Sr2SnGeF8 (space group P4mm); r2SCAN+rVV10; V/N: 15 Å^3/atom
hexagonal CuSe (space group P63mc); DFT-PBEsol; V/N: 20 Å^3/atom; vs measured: CuSe (P63/mmc): volume = 19.31 Å³/atom (diffraction)
CsCl-type CsBr (space group Pm-3m), under 2 GPa; PBE+D3(BJ); V/N: 36 Å^3/atom
Sb (space group Im-3m); DFT (r2SCAN); V/N: 27 Å^3/atom; vs measured: Sb (R-3m): volume = 29.99 Å³/atom (78 K, diffraction)
tetragonal HfZrGe2O8 (space group I-4), biaxial ε_∥ = +1.5%, (001) plane; SevenNet-0 (machine-learned potential); V/N: 11 Å^3/atom
cubic BaPbO3 (space group Pm-3m); PET-OMat-S (machine-learned potential); V/N: 16 Å^3/atom; vs measured: BaPbO3 (C2/m): volume = 15.47 Å³/atom (diffraction)
CuZnO2 (space group P3m1); DFT-PBE; V/N: 12 Å^3/atom
orthorhombic Ag5CuSn2 (space group Pmm2), biaxial ε_∥ = -1%, (010) plane; DFT-PBE; V/N: 19 Å^3/atom
MgCuS2 (space group P4mm); rev-vdW-DF2; V/N: 20 Å^3/atom
monoclinic CoAu2Cu (space group C2/m); SevenNet-0 (machine-learned potential); V/N: 15 Å^3/atom
tetragonal PbBiInTe4 (space group I-4m2); DFT (r2SCAN); V/N: 36 Å^3/atom
CuAu-ordered Ga2AsP; GFN1-xTB (tight binding); V/N: 23 Å^3/atom
NbTaAl6 (space group P4/mmm), at 16 GPa; SevenNet-0 (machine-learned potential); V/N: 15 Å^3/atom
cubic HfMo (space group Pm-3m); DFT-PBEsol; V/N: 18 Å^3/atom
MgCu2TiO4 (space group P-6m2); DFT-PBE; V/N: 12 Å^3/atom
cubic CsLiNiF6 (space group F-43m); DFT-PBEsol; V/N: 16 Å^3/atom